Simulation summary

When a Rb-for-Sr substitution (Rb_Sr) in strontium tin oxide (Sr2SnO4) (Cmce) (1 in 8) is calculated with TPSSh (remark: doubtful), the computed width of the largest electronic gap close to EF is 2.208 eV. When undoped Sr2SnO4 (Cmce) is measured, the optical gap is 4.6 eV (roughly, at an unstated temperature, by optical absorption). We ran GGA-PBEsol on FeCoPt4Ni2 (I4/mmm) and found that its elastic modulus C13 is 185.8 GPa, its elastic modulus C33 is 331.3 GPa, its elastic modulus C44 is 134.8 GPa, its largest single-site spin moment (m_max) is 2.986 μB, its Poisson's ratio (Hill) is 0.303 and its longitudinal sound speed in the polycrystalline material is 4.936 km/s. When Si substituting for B (site 2 of 2) in LiZnBO3 (P-1) (1 in 8) is calculated with MACE-MPA-0 (machine-learned potential), the substitutional energy is -0.55 eV. We ran r²SCAN on zirconium titanium niobium nitride (ZrTiNbN3) (I4mm) and found that its a is 3.130 Å, its lattice parameter c is 13.35 Å, its crystal density is 6.955 g/cm^3, its average nearest-neighbour interatomic distance is 2.141 Å and its closest atom–atom distance is 2.103 Å. We ran GGA-PBEsol on the (100) surface of SrPt2Zn4 (P42/mnm) (11.5 Å film) and found that its surface energy σ is 1.41 J m⁻². When the Au-Bi compound AuBi (Fddd) is calculated with r²SCAN+SOC (remark: doubtful), the electronic density of states near the Fermi level (within about 0.2 eV) is 0.453 states/eV per atom. When the Mg-Y-Al compound MgYAl4 (P-3m1) is calculated with GGA-PBEsol, the formation energy per atom is -0.28 eV per atom. We ran r²SCAN+D3(BJ) on sodium cadmium antimonide (NaCdSb) (P4/nmm) and found that its computed width of the largest electronic gap close to EF is 0.423 eV and its computed energy separation between the highest filled and lowest empty states is 0.423 eV. We ran r²SCAN on a Ge-for-Sn substitution (Ge_Sn) in calcium tin sulfide (CaSnS2) (P4/nmm) (1 in 8) and found that its substitutional energy is 0.63 eV. We ran HSE on the (11-20) surface plane of Pt-Ni compound PtNi3 (R-3m) (3.9 Å film) and found that its computed E_gap is 0.00 eV. When calcium thallium bromide (CaTlBr3) (P2_1/m) is calculated with LDA, the effective mass of electrons is 0.58 mₑ. We ran HISS+SOC on the (110) surface plane of Pt-Pd-Cu compound PtPdCu2 (Fm-3m) (4.2 Å film) and found that its computed E_gap is 0.00 eV. We ran MACE-MPA-0+D3(BJ) (machine-learned potential) on lithium tin sulfide (Li2SnS3) (Cmc2_1) and found that its bulk elastic modulus is 37 GPa. When a neutral Cr antisite on the Ni site (Cr_Ni) (next to 4 Cr and 8 Ni) in Cr-Fe-Ni compound CrFeNi6 (P4/mmm) (32-atom cell) is calculated with SCAN+rVV10, the electronic density of states near the Fermi level (within about 0.4 eV) is 0.769 states/eV per atom, the spin polarization near EF is 3.45 %, the net magnetic moment of the simulation cell (spin only) is 39.27 μB and the largest single-site spin moment (m_max) is 3.165 μB. We ran LDA on the Mg-Rh-Pd-Ga compound Mg3RhPd2Ga3 (P-62m) and found that its electronic density of states near the Fermi level (within about 0.4 eV) is 0.389 states/eV per atom. We ran GGA-PBEsol on iron cobalt germanide (Fe5Co6Ge) (Immm) and found that its electronic density of states near the Fermi level (within about 0.4 eV) is 0.870 states/eV per atom, its spin polarization near EF is -57.70 % and its largest single-site spin moment (m_max) is 2.790 μB. When cesium manganese telluride (CsMnTe2) (P-1) is calculated with r²SCAN, the largest single-site spin moment (m_max) is 4.050 μB. We ran MACE-MPA-0 (machine-learned potential) on the (001) surface of Fe2Pt (I41/amd) (22.6 Å film) and found that its surface energy σ is 1.81 J m⁻². When the Np-Pt compound NpPt (Cmcm) is calculated with HSE, the computed E_gap is 0.00 eV. We ran SevenNet-0 (machine-learned potential) on Sr-åkermanite (Sr2MgSi2O7) and found that its formation energy per atom is -3.03 eV per atom. Measurements on it find a formation enthalpy of -921.74 kcal/mol (298 K). We ran optB88-vdW on CaIrInGa2Al (Pmma) and found that its electronic density of states near the Fermi level (within about 0.4 eV) is 0.276 states/eV per atom. When the (11-20) surface plane of Sr-Ti-Sn compound SrTiSn3 (P6_3/mmc) (6.9 Å film) is calculated with r²SCAN+SOC, the vacuum work function is 4.20 eV. When the (001) surface plane of tantalum gallium nitride (Ta3Ga2N) (P4_132) (3.5 Å film) is calculated with PET-MAD-S 1.6 (machine-learned potential), the surface energy σ is 2.51 J m⁻². When a Ga-for-Si substitution (Ga_Si) (9-fold site) in lanthanum palladium silicide (LaPd6Si4) (P-6m2) (1 in 12) is calculated with GGA-PBEsol, the electronic density of states near the Fermi level (within about 0.4 eV) is 0.427 states/eV per atom. We ran r²SCAN on the neutral Mg vacancy (V_Mg) (site 2 of 2) in ordered Mg0.375Cd0.375Zn0.25Se (P-4) (32-atom cell) (remark: doubtful: the moment doesn't fit the electron count, so bands are partly filled on this k-mesh) and found that its net magnetic moment of the simulation cell (spin only) is 1.884 μB and its largest single-site spin moment (m_max) is 0.281 μB. We ran GGA-PBEsol on the (010) surface plane of ordered Sb2Se1.5Te1.5 (Immm) (6.0 Å film) and found that its surface energy σ is 0.22 J m⁻². When the (110) surface of La2NiSn4 (Amm2) (6.4 Å film) is calculated with HSE12s (remark: doubtful: it includes the strain energy of another functional's geometry), the surface energy σ is 0.87 J m⁻². We ran r²SCAN+SOC on the Sc-Pd-Ga compound Sc3PdGa2 (P4/mmm) and found that its average volume per atom is 18.4 Å³/atom. When the (11-20) surface plane of calcium magnesium phosphide (CaMg5P4) (P-3m1) (6.3 Å film) is calculated with HSE, the surface energy σ is 1.00 J m⁻². When the (001) surface plane of tantalum aluminum oxide (Ta2AlO6) (P4_2/mnm) (17.9 Å film) is calculated with HSE, the computed direct band gap is 1.984 eV. We ran r²SCAN on a neutral Zn vacancy in Ba4Au3Zn (Pmm2) (32-atom cell, from the pure elements) and found that its ΔEf is 0.36 eV. We ran MVS on CsCl-type PdIn and found that its electronic density of states near the Fermi level (within about 0.4 eV) is 0.313 states/eV per atom.